| Compound | Space group | Case | Method | Remark | Result | observed |
|---|---|---|---|---|---|---|
| perovskite SrGeO3 | - | - | revPBE+D3 | of the electrons alone, at long wavelengths | refractive index n 2.26; double refraction 0.000 | - |
| hexagonal Li3N | P6/mmm | - | optB88-vdW | - | calculated smallest direct band-gap energy E_g,dir 1.42 eV | - |
| C14 Mn2Hf | P6_3/mmc | - | r2SCAN0 | - | spin contribution to the Hf magnetic moment 0.55 μ_B; spin contribution to the Mn magnetic moment 4.33 μ_B | - |
| tetragonal ZrSiS | P4/nmm | - | r2SCANh | the same as without the splitting, since it is a metal in r²SCANh | highest zone-center phonon frequency with LO-TO splitting 344 cm⁻¹ | - |
| LiNbO3-type TaLiO3 | - | - | DFT-r2SCAN | - | volume per atom 10.5 Å³/atom | volume 10.57 Å³/atom (293 K, diffraction) |
| triclinic Ba2B10O17 | P-1 | on the r2SCAN structure | G0W0@PBE | - | calculated smallest direct band-gap energy E_g,dir 8.86 eV | - |
| rhombohedral InF3 | R-3c | - | DFT-PBEsol | - | cell length a 5.398 angstrom; unit cell dimension c 14.495 angstrom | a = 5.419, c = 14.43 Å (VF3 type) |
| γ-CuBr | F-43m | - | AM05 | - | polycrystalline shear modulus G 14.1 GPa; Young's modulus (isotropic average) 38.7 GPa; Poisson's ratio (polycrystalline average) 0.371; C11 60.4 GPa; C12 45.0 GPa; C13 45.0 GPa | C11 43.5 GPa, C12 34.9 GPa |
| braunite Mn7SiO12 | - | - | r2SCANh | - | spin contribution to the Mn magnetic moment 4.22 μ_B | - |
| crocoite (CrPbO4) | - | - | r2SCAN+D4 | - | volume per atom 14.7 Å³/atom | volume 14.67 Å³/atom (diffraction) |
| A15 AlNb3 | - | - | DFT-r2SCAN | - | magnetization M 0.00 Bohr magnetons per atom | - |
| rock-salt NaBr | Fm-3m | - | SCAN | - | K_0 22 GPa | bulk modulus 19.6 GPa (adiabatic) |